DFT-HSE06 predicts that Sr2MgHfO5 (Ima2) has a theoretical direct band gap of 5.36 eV.

DFT-HSE06 predicts that NaCuSe (P4/nmm) has a theoretical direct band gap of 1.22 eV.

DFT-HSE06 gives SrCa(CO3)2 (R-3) a theoretical direct band gap of 7.11 eV.

DFT-HSE06 gives NaB13C2 (Imma) a theoretical direct band gap of 3.68 eV.

DFT-HSE06 gives Lu2ZnSe4 (P63mc) a theoretical direct band gap of 1.74 eV and a theoretical band gap including spin-orbit coupling of 1.56 eV.

DFT-HSE06 predicts that La4Y2Cu3P3O6 (Cmc21) has a theoretical direct band gap of 1.18 eV and a theoretical band gap including spin-orbit coupling of 1.16 eV.

DFT-HSE06 predicts that Sr2ZnTiO5 (Ima2) has a theoretical direct band gap of 3.37 eV.

In the lab, ZnInGaO4 (R-3m) shows a band gap of 3.27 eV (powder, optical gap) and a density of 6.1 g/cm³ (single crystal, epitaxial film, X-ray reflectivity). DFT-HSE06 gives ZnInGaO4 (P2/m) a theoretical direct band gap of 3.35 eV, a theoretical band gap including spin-orbit coupling of 3.02 eV, a crystallographic density D_x of 6.38 g/cm3 and a decomposition energy (negative if stable) of 12 meV/atom.

DFT-HSE06 gives K7La5H2O10 (R-3m) a theoretical direct band gap of 4.66 eV and a theoretical band gap including spin-orbit coupling of 4.66 eV.

DFT-HSE06 gives NaAgNi2V2O8 (P-1) a theoretical direct band gap of 3.78 eV and a theoretical band gap including spin-orbit coupling of 3.74 eV.

DFT-HSE06 gives MgBe2Te2Se (P3m1) a theoretical direct band gap of 3.18 eV and a theoretical band gap including spin-orbit coupling of 2.50 eV.

DFT-HSE06 predicts that Ba3PoS2 (P6_3/mmc) has a theoretical direct band gap of 2.28 eV and a theoretical band gap including spin-orbit coupling of 1.15 eV.